First-principles data

B3 beryllium sulfide by DFT-HSE06 => calculated widest gap near the Fermi level 4.096 eV, calculated gap between filled and empty levels 4.096 eV [measured: band gap = 5.5 eV]
rhombohedral CaB2SiO6 in R-3, no. 148, Ga_B, doped with 7.14% gallium by DFT-r2SCAN => calculated widest gap near the Fermi level 6.331 eV, calculated gap between filled and empty levels 6.331 eV
rhombohedral ReIn6O12 in R-3, no. 148, v_O[0] (4-fold site), 38-site supercell by revM06 (remark: doubtful) => calculated widest gap near the Fermi level 3.113 eV
triclinic RuLaBa2O6 in P-1, no. 2, Lu_Ba, doped with 12.5% lutetium by DFT-r2SCAN (remark: not the ground state; doubtful) => calculated widest gap near the Fermi level 0.653 eV, calculated gap between filled and empty levels 0.000 eV
orthorhombic Al2CaSe4 in Cccm, no. 66, Zn_Al, 1 out of 12 by DFT-HSE06 => calculated widest gap near the Fermi level 3.626 eV, calculated gap between filled and empty levels 0.000 eV
rhombohedral ScCsS2 in R-3m, no. 166 by DFT-HSE06 => calculated widest gap near the Fermi level 2.634 eV, calculated gap between filled and empty levels 2.634 eV
monoclinic Zn2HgS3 in Cm, no. 8 by DFT-HSE06 => calculated widest gap near the Fermi level 2.044 eV, calculated gap between filled and empty levels 2.044 eV
Ba2Mn2As2O in C2/m, S substituting for O, 1 in 4 by DD-r2SCANH => calculated widest gap near the Fermi level 1.604 eV, calculated gap between filled and empty levels 1.604 eV, net spin moment of the cell 0.000 μB, largest spin moment on one atom 4.104 μB
tetragonal TaNa2RbSe4 in I-42m, no. 121 by DFT-HSE06 => calculated widest gap near the Fermi level 2.892 eV, calculated gap between filled and empty levels 2.892 eV
CrVO4-type thallium(III) phosphate, Cd_Tl, 1 out of 6 by DFT-r2SCAN => calculated widest gap near the Fermi level 1.624 eV, calculated gap between filled and empty levels 0.000 eV
monoclinic CoBaS2O8 in C2/m, no. 12, Co_i[0], 36-site supercell by r2SCANh (remark: doubtful) => calculated widest gap near the Fermi level 1.475 eV
tetragonal Al5GaP6 in P-4m2, no. 115, v_P[0] (site 2 of 3), 48-site supercell by DFT-HSE06 (remark: doubtful) => calculated widest gap near the Fermi level 1.230 eV, net spin moment of the cell 1 μB
CaCoS2O8 in C2/m by r2SCAN+rVV10 => calculated widest gap near the Fermi level 1.794 eV, calculated gap between filled and empty levels 1.794 eV
rhombohedral Zn5CdS3Se3 in R3, no. 146 by DFT-HSE06 => calculated widest gap near the Fermi level 2.256 eV, calculated gap between filled and empty levels 2.256 eV
monoclinic ordered Sn0.3Ge0.1Si0.6 in Cm, no. 8, Pb_Sn (site 1 of 3), 1 out of 9 by DFT-r2SCAN => calculated widest gap near the Fermi level 0.283 eV, calculated gap between filled and empty levels 0.283 eV
monoclinic CoS2Cl2 in C2/m, no. 12, N_S (3-fold site), 1 out of 12 by DFT-HSE06 => calculated widest gap near the Fermi level 0.853 eV, calculated gap between filled and empty levels 0.367 eV, net spin moment of the cell 1 μB, largest spin moment on one atom 0.433 μB
Sb6STe8, v_Te[0] (site 2 of 3) in a sheet, 30-site supercell by DFT (LDA) => calculated widest gap near the Fermi level 0.573 eV, calculated gap between filled and empty levels 0.573 eV
monoclinic Ga6PAs4Sb in Cm, no. 8, As_Ga[0] (site 6 of 6), 36-site supercell by DFT-HSE06 => calculated widest gap near the Fermi level 0.820 eV, calculated gap between filled and empty levels 0.820 eV
Li2O in P42/mnm by PBE0 => calculated widest gap near the Fermi level 5.917 eV, calculated gap between filled and empty levels 5.917 eV [measured: Li2O (Fm-3m): band gap = 8.0 eV]
tetragonal Ga2MgTe4 in I-4, no. 82, Bi_Mg, 1 out of 5 by DFT-r2SCAN (remark: doubtful: a missing or small moment may come from starting with too little spin, or none) => calculated widest gap near the Fermi level 1.347 eV, calculated gap between filled and empty levels 0.000 eV
K2HSBr in P21/m, neutral S interstitial, 40-atom cell by DD-RSH-CAM => calculated widest gap near the Fermi level 5.795 eV, calculated gap between filled and empty levels 5.795 eV
tetragonal V5Cs2O13 in I4mm, no. 107 by DFT-HSE06 => calculated widest gap near the Fermi level 2.515 eV, calculated gap between filled and empty levels 2.515 eV, largest spin moment on one atom 0.713 μB
monoclinic Zn7S6Se in Cm, no. 8, v_Zn[0] (site 3 of 7), 28-site supercell by r2SCAN+SOC => calculated widest gap near the Fermi level 2.575 eV, calculated gap between filled and empty levels 0.000 eV
monoclinic Bi2ZnBa2 in C2/c, no. 15, Sb_Zn, 1 out of 6 by DFT-HSE06 (remark: doubtful: a hybrid seldom loses a moment, so this one has probably kept a false state from its start) => calculated widest gap near the Fermi level 0.215 eV, calculated gap between filled and empty levels 0.000 eV, net spin moment of the cell 0.000 μB, largest spin moment on one atom 0.000 μB